Simulation summary

* monoclinic zinc nickel manganese oxide Zn3Ni2Mn4O12 (space group C2/c, #15): r²SCAN+U enthalpy of formation -1.8 eV/atom
* orthorhombic tantalum nickel silicide TaNiSi (210) (space group Pnma, #62): RPBE (remark: on (210), next to Si and Ta) dissociation barrier of adsorbed N2 (RPBE) 1.45 eV, Ea(N2(g) dissociative adsorption, RPBE) 0.92 eV, RPBE transition-state energy for N2 dissociation 0.92 eV
* monoclinic HgCu2SiTeS3 (space group Cm, #8), interstitial O atom: the study of a defect (r²SCAN, against HSE06's band edges) ΔHf of the defect at EF = E_VBM + Eg/2 in its most favorable growth limit 2.79 eV, ΔEf of the interstitial (EF at mid-gap, μ of the pure element) -1.60 eV
* orthorhombic CdNa2GeS4 (120) (space group Pmn21, #31): r²SCAN surface formation energy 0.3 J m⁻²
* orthorhombic intermetallic LaMg3Ru (space group Pnma, #62): r²SCAN mean atomic volume 23 Å³/atom
* KBi2CuS4 (space group Cmc21): HSE calculated Eg^dir 1.42 eV, calculated Eg (with SOC) 0.64 eV
* monoclinic Bi4Sb2S9 (space group C2/c, #15): DD-RSH-CAM with spin-orbit coupling calculated lowest direct band-to-band transition energy minus band gap in DD-RSH-CAM 0.25 eV
* cubic intermetallic CoCu3Al4 (321) (space group Im-3m, #229), no spin: r²SCAN surface formation energy 1.5 J m⁻²
* Fe2B2O5 (space group P-1): r²SCAN enthalpy of formation -2.0 eV/atom
* FeSi-type RuSi (space group P213, #198): r²SCAN+rVV10 enthalpy of formation -0.7 eV/atom [measured: RuSi (phase not stated): formation enthalpy -15.9 kcal/mol (298 K)]
* rhombohedral zirconium tin oxide ZrSnO3 (space group R-3, #148): r²SCAN calculated VBM–CBM gap 2.6 eV
* perovskite TaThN3: r²SCAN+rVV10 bulk modulus 263 GPa
* Ni2Be (space group I4/mmm), (110) surface: r²SCAN surface formation energy 2.6 J m⁻²
* orthorhombic yttrium scandium oxide YScO3 (space group Ibca, #73): PBEsol ΔSCF, scaled to measurement estimated lowest 4f→5d absorption energy of Ce³⁺ 2.71 eV
* tetragonal intermetallic Mn3Pd (space group P-4m2, #115): r²SCAN surface energy of the most stable facet and termination 1.63 J m⁻², Φ (lowest-energy face, lowest-energy termination) 3.93 eV
* hexagonal intermetallic CeNi2Zn (0001) (space group P63/mmc, #194): r²SCAN work function 2.7 eV
* SrGa5 (space group P6/mmm), (11-20) surface: r²SCAN+rVV10 surface formation energy 0.7 J m⁻²
* tetragonal CuGeAs2 (space group I-42d, #122): r²SCAN mass density 5.58 g/cc, ΔE vs. competing phases 31 meV atom⁻¹, atomisation energy per atom 3.39 eV/atom, DOS at EF 0.51 per eV per atom
* WC-type HfS (space group P-6m2), (10-11) surface: r²SCAN surface formation energy 1.8 J m⁻²
* beta1-Cu3Al (space group Fm-3m), (211) surface: r²SCAN work function 4.6 eV
* Ba7HoAl16O32 (space group P1): r²SCAN0 (remark: 4f moments left out; the magnetic order is undecided) magnetic moment per atom 0.0 μ_B/atom
* rhombohedral lanthanum rhodium germanide La2Rh3Ge (space group R-3m, #166): r²SCAN mass density 9.61 g/cc, ΔE vs. competing phases 16 meV atom⁻¹, atomisation energy per atom 5.55 eV/atom, DOS at EF 0.47 per eV per atom
* antiperovskite BiCa3N (110) (space group Pm-3m, #221): band alignment in G0W0 (on r²SCAN's bands) (remark: about 1.0 eV more on a face of like energy) IP (G0W0) 2.51 eV, EA (G0W0) 1.11 eV, Ev(InP) − Ev (G0W0, lowest-energy facet) -3.48 eV, minimum carrier injection barrier from InP in G0W0 -3.48 eV
* orthorhombic intermetallic YNiGa2 (space group Cmcm, #63): r²SCAN mass density 6.95 g/cc, ΔE vs. competing phases 14 meV atom⁻¹, atomisation energy per atom 4.31 eV/atom, DOS at EF 0.35 per eV per atom